{"formula": "Pb2RuBiO6", "case": "(001) film, about 8 Å thick (on the ordered crystal's own axes), with Ba for the outermost Pb", "xc": "HISS", "calculated electronic band gap [eV]": 2.45}
{"formula": "Mg2Zn3SSe4", "sg": "#8", "xc": "DFT-HSE06", "calculated electronic band gap [eV]": 2.86}
{"formula": "Rb2AgPS4", "sg": "#2", "case": "(001)-oriented surface, 10.1 Å thin film", "xc": "mBEEF", "calculated electronic band gap [eV]": 2.92, "measured": "bulk Rb2AgPS4 (P-1): band gap = 2.6 eV (298 K, diffuse reflectance)"}
{"formula": "Ti2Ru", "sg": "Cmcm", "case": "(110) surface, 8.9 Å film", "xc": "HISS", "calculated electronic band gap [eV]": 0.00}
{"formula": "Mg8S6TeSe", "sg": "#121", "xc": "DFT-HSE06", "calculated electronic band gap [eV]": 3.19}
{"formula": "YGe3", "sg": "Cmcm", "case": "(110) surface, 3.9 Å film", "xc": "HISS", "calculated electronic band gap [eV]": 0.00}
{"formula": "lutetium oxyselenide", "sg": "#194", "case": "(11-20)-oriented surface, 5.6 Å thin film", "xc": "DFT-r2SCAN", "calculated electronic band gap [eV]": 2.43}
{"formula": "PdPt2NiGe2", "sg": "#156", "case": "(11-20)-oriented surface, 6.0 Å thin film", "xc": "HISS", "calculated electronic band gap [eV]": 0.00}
{"formula": "Ta4AlGe", "sg": "#97", "xc": "SOGGA", "calculated electronic band gap [eV]": 0.00}
{"formula": "FeCo4", "case": "(0001) film, about 8 Å thick ({111} on the underlying cubic axes), with Mn for the outermost Co", "xc": "LDA (VWN)", "calculated electronic band gap [eV]": 0.00}
{"formula": "CaAg2SiSe4", "sg": "I222", "xc": "r2SCAN+D3(BJ)", "calculated electronic band gap [eV]": 0.37}
{"formula": "Zr2Sb", "sg": "I4/mmm", "case": "(100) surface, 10.2 Å film", "xc": "DFT-r2SCAN", "calculated electronic band gap [eV]": 0.00}